First-principles data

HSE06 predicts that AuVO3 [Pbcm, no. 57] has a theoretical Eg of 1.05 eV.
HSE06 predicts that NaAg3Ge2O6 [P6322] has a theoretical Eg of 1.81 eV.
r2SCANh gives BaZrN2 [P4/nmm] a theoretical Eg of 2.10 eV. Experimentally, BaZrN2 (P4/nmm) has a band gap of 1.97 eV (polycrystal, optical absorption edge).
HSE06 gives Ag24(NO4)(AsO4)7 [I23, no. 197] a theoretical Eg of 1.30 eV.
HSE06 predicts that Ag3Ta4S8 [P63mc, no. 186] has a theoretical Eg of 0.00 eV.
r²SCAN predicts that NbPt [Pmmm, no. 47] has a theoretical Eg of 0.00 eV. Experimentally, NbPt (phase not stated) has a band gap of 0 eV (a metal, no gap).
r²SCAN gives CaN7 [Fmmm, no. 69] a theoretical Eg of 0.00 eV.
HSE06 predicts that KGdSnO4 [P-421m, no. 113] has a theoretical Eg of 3.77 eV.
r²SCAN gives Na2Th8(CN2)5N8 [R-3m, no. 166] a theoretical Eg of 2.18 eV.
HSE06 gives NaSr4SnSe4 [P-4, no. 81] a theoretical Eg of 0.80 eV.
DD-RSH-CAM with spin-orbit coupling gives SrAgSF [P4/nmm, no. 129] a theoretical Eg of 3.14 eV.
HSE06 predicts that Lu2MgHfO6 [R-3, no. 148] has a theoretical Eg of 6.18 eV.
HSE06 predicts that BiScSnO6 [P42nm, no. 102] has a theoretical Eg of 2.38 eV.
HSE06 gives Cu3Se2 [Imma, no. 74] a theoretical Eg of 0.00 eV.
HSEsol predicts that Ba4SbI5 [Immm] has a theoretical Eg of 1.90 eV.
HSE06 gives Nb2O4(CO3) [P-1, no. 2] a theoretical Eg of 4.03 eV.